First-principles data

Within HSEsol, β-MnS (remark: without LO-TO splitting) is found to have a highest optical phonon frequency at Γ of 291 cm-1. Experimentally, MnS (rock salt, Fm-3m) has a highest zone-centre phonon of 185 cm⁻¹ (infrared reflectance).
1T-TiSe₂ was studied in BEEF-vdW (remark: without LO-TO splitting), where its highest optical phonon frequency at Γ equals 281 cm-1.
Within PBE0, rutile SnO₂ (P4₂/mnm, tetragonal) (remark: without LO-TO splitting) is found to have a highest optical phonon frequency at Γ of 778 cm-1. In experiments on it, the highest zone-centre phonon is 782 cm⁻¹ (rutile, single crystal, B2g, Raman active).
Within RPBE, NaCl-type BaO (remark: without LO-TO splitting) is found to have a highest optical phonon frequency at Γ of 48 cm-1. In experiments on it, the highest zone-centre phonon is 146 cm⁻¹ (infrared TO mode).
galena (PbS) (Fm3̄m, cubic) was studied in r²SCAN (remark: without LO-TO splitting), where its highest optical phonon frequency at Γ equals 41 cm-1. In the lab, it shows a highest zone-centre phonon of 65.04 cm⁻¹ (300 K, zone-centre TO phonon).
Within PBE0, ZnCr2O4 (Fd-3m) (remark: without LO-TO splitting) is found to have a highest optical phonon frequency at Γ of 701 cm-1. Experiment gives it a highest zone-centre phonon of 688 cm⁻¹ (cubic spinel, single crystal, 300 K, Raman scattering).
Within r2SCAN+D3, rock-salt KBr (Fm-3m) (remark: without LO-TO splitting) is found to have a highest optical phonon frequency at Γ of 123 cm-1. As measured, KBr (Fm-3m) has a highest zone-centre phonon of 115 cm⁻¹ (film, far-infrared transmission).
t-Na₃SbS₄ was studied in B3LYP (remark: without LO-TO splitting), where its highest optical phonon frequency at Γ equals 382 cm-1.